Calculated properties

We ran HISS on the (001) surface of anti-B-sesquioxide-type Mg3N2 (space group C2/m) (10.6 Å film) and found that its calculated smallest direct gap is 1.016 eV. Experiment gives bulk Mg3N2 (Ia-3) a band gap of 2.8 eV.
We ran r2SCAN+D3(BJ)-ATM on Sb substituting for Se (site 3 of 4) in Hf2ZrSnSe8 (space group P2/m) (1 in 16) and found that its substitution energy is 1.85 eV.
When niobium iron boride (NbFeB4) (space group P6/mmm, no. 191) is calculated with DFT (r2SCAN), the lattice constant a is 3.087 Å and the lattice constant c is 5.873 Å.
We ran r2SCAN+SOC on Sc4AgZnGa2 (space group R-3m) and found that its density of states within about 0.4 eV of the Fermi level is 0.655 states/eV per atom.
When the V-Cr-Rh compound VCr2Rh5 (space group I4/mmm, no. 139) is calculated with SevenNet-0 (machine-learned potential), the energy of formation is -0.20 eV per atom.
We ran r2SCAN-L on the Ca-Ni-Al-Ga compound Ca2Ni4AlGa3 (space group C222, no. 21) (remark: doubtful: it includes the strain energy of another functional's geometry) and found that its energy of formation is -0.41 eV per atom.
We ran DFT (r2SCAN) on the (001) face of potassium scandium titanium oxide (KScTi2O6) (space group C2/c, no. 15) (11.7 Å thick layer) and found that its surface energy is 0.77 J/m².
When 4H(b)-tantalum diselenide is calculated with rev-vdW-DF2, the density of states within about 0.4 eV of the Fermi level is 0.553 states/eV per atom.
When the (110) surface of Sc4RuPd3 (space group P4/mmm) (11.3 Å film) is calculated with DFT (PBEsol), the surface energy is 1.58 J/m².
We ran r2SCAN+rVV10 on Ag2 B1 Ga1 O4 (space group I-4, no. 82) and found that its volume is 11.1 Å³ per atom.
When cesium rubidium bromide (CsRb4Br5) (space group I4/mmm, no. 139) is calculated with hybrid DFT (HSE06), the lattice constant a is 4.998 Å, the lattice constant c is 35.26 Å, the density is 3.297 g/cm³, the mean distance to the nearest neighbour is 3.481 Å and the shortest distance between two atoms is 3.456 Å.
When hexagonal tantalum disilicide is calculated with rev-vdW-DF2, the density of states within about 0.4 eV of the Fermi level is 0.300 states/eV per atom.
We ran MACE-MPA-0 (machine-learned potential) on the Sc-Cu-In compound ScCuIn (space group P-62m, no. 189) and found that its volume is 18.9 Å³ per atom.
We ran hybrid DFT (HSE06) on the Hf-Pt-Ni-Al compound Hf3Pt2NiAl3 (space group P-62m, no. 189) and found that its elastic constant C33 is 240.9 GPa, its elastic constant C44 is 117.2 GPa, its Poisson's ratio (Hill average) is 0.268, its longitudinal speed of sound in a polycrystal is 4.997 km/s, its transverse speed of sound in a polycrystal is 2.815 km/s and its elastic Debye temperature is 364.1 K.
We ran DFT (PBEsol) on a Mn atom occupying a Ta lattice site in Heusler TaCo2Al (1 out of 8) and found that its substitution energy is 0.54 eV.
When a sheet of S1 Sb2 Se2 (space group R3m, no. 160) (1-layer-thick film) is calculated with r2SCAN+D3(BJ), the cleavage energy is 0.33 J/m².
When the (101) face of Rh-In-Al compound Rh5InAl4 (space group P4/mmm, no. 123) (8.7 Å thick layer) is calculated with hybrid DFT (HSE06), the calculated band gap is 0.00 eV.
We ran SG4 on a S atom occupying a Te lattice site (site 1 of 4) in hafnium zirconium tantalum telluride (HfZrTa2Te8) (space group P-3m1, no. 164) (1 out of 24) (remark: doubtful: it includes the strain energy of another functional's geometry) and found that its substitution energy is -0.74 eV.
When the Ti-Co-Al compound TiCo4Al5 (space group P4/mmm, no. 123) is calculated with PBEsol+DMFT, the largest lasting moment of a d shell in the paramagnet is 0.293 μB and the largest instantaneous moment of a d shell is 1.663 μB.
We ran r2SCAN+D3(BJ) on Br3 F3 Ti2 (space group Amm2, no. 38) and found that its volume is 23.0 Å³ per atom.
When a Cu atom occupying an Ag lattice site in Mg-Pt-Ag compound Mg4Pt2Ag (space group R-3m, no. 166) (1 out of 4) is calculated with hybrid DFT (HSE06), the density of states within about 0.4 eV of the Fermi level is 0.299 states/eV per atom.
We ran hybrid DFT (HSE06) on the (11-20) surface of MnCu3Al6 (space group P3m1) (8.2 Å film) and found that its net moment is 0.36 μB per atom.
We ran DFT (r2SCAN) on magnesium scandium bromide (MgSc2Br6) (space group C2/m, no. 12) and found that its density of states within about 0.2 eV of the Fermi level is 0.637 states/eV per atom.
We ran PET-OMAD-S (machine-learned potential) on a La atom occupying a Hf lattice site in hafnium germanide (Hf2Ge) (space group I4/mcm, no. 140) (1 out of 16) and found that its substitution energy is 1.58 eV.
When W substituting for Zn in wurtzite ZnSe (space group P63mc) (1 in 18) is calculated with mBJ, the net spin moment of the cell is 4 μB and the largest spin moment on one atom is 3.028 μB.
When a (001) film of titanium germanide (TiGe) (thickness ≈ 9 Å, Zr substituted for the outermost Ti) is calculated with hybrid DFT (HSE06), the work function is 3.49 eV.
When the (100) face of Ca-Mg-Zn-Al compound CaMgZn2Al (space group I-4m2, no. 119) (8.4 Å thick layer) is calculated with hybrid DFT (HSE06) (remark: doubtful: it includes the strain energy of another functional's geometry), the surface energy is 0.93 J/m².
We ran PBEsol0 on Al1 Na1 O6 Ta1 Ti1 (space group R3, no. 146) and found that its calculated band gap is 2.91 eV.
When BaCuMnSe3 (space group Cmcm) is calculated with DFT (r2SCAN), the lattice constant a is 4.051 Å, the lattice constant b is 13.79 Å, the lattice constant c is 10.05 Å, the density is 5.828 g/cm³, the mean distance to the nearest neighbour is 2.602 Å and the shortest distance between two atoms is 2.410 Å.
We ran r2SCAN+rVV10 on a neutral Pt vacancy in Fe2PtNi (space group I4/mmm) (32-atom cell, from the pure elements) (remark: doubtful: it includes the strain energy of another functional's geometry) and found that its defect formation energy is 3.03 eV.
When the S2 Se1 Te2 Zn5(100) surface (space group I-4m2, no. 119) (8.1 Å thick layer) is calculated with HISS (remark: doubtful: it includes the strain energy of another functional's geometry), the surface energy is 0.34 J/m².
When the V-W-Cr compound VW3Cr4 (space group P4/mmm, no. 123) is calculated with DFT (PBEsol), the lowest optical phonon at the zone centre (negative if imaginary) is 69.98 cm⁻¹.